Simulation summary

HgZr (space group P4/mmm); r²SCAN+rVV10; volume: 21.1 Å³/atom [measured: volume 20.65 Å³/atom (diffraction)]
orthorhombic IrO3Sr, neutral V_O, at the O-rich extreme; DFT-PBEsol; formation energy: 3.32 eV
Sr2Cu6As5 (space group I4/mmm); DFT-r2SCAN; density: 6.65 g/cm³; energy above competing phases: 15 meV/atom; cohesive energy: 3.63 eV/atom; states at Fermi level: 0.24 per eV per atom
InNb6Te8 (space group R-3); DFT-r2SCAN; volume: 27.2 Å³/atom
CuScSe2 (space group P3m1); DFT-r2SCAN; magnetic moment: 0.00 μB/atom
ScHf4N5 (space group R-3m), interstitial B; DFT-r2SCAN (remark: with one N atom pushed out of its site); binding energy of one added B atom: -3.06 eV; volume that one added B atom takes up: 14.0 Å³
Er2Os(102) surface (space group Pnma); DFT-r2SCAN; surface energy: 1.21 J/m2
Ag16Cd8GeSi7S32 (space group Cm); r²SCANh; formation energy: -0.59 eV/atom
orthorhombic perovskite bismuth indate (space group Pna2_1); DFT-HSE06; theoretical least direct gap: 4.25 eV; theoretical band gap with spin-orbit coupling: 3.71 eV
TiAl5 (space group Cmmm); DFT-r2SCAN; volume: 15.8 Å³/atom
BiPd2Se (space group P-6m2); r²SCAN+rVV10; volume: 20.4 Å³/atom
ordered ZnTe0.25Se0.75 (space group P-43m); DFT-HSE06; theoretical least direct gap: 2.13 eV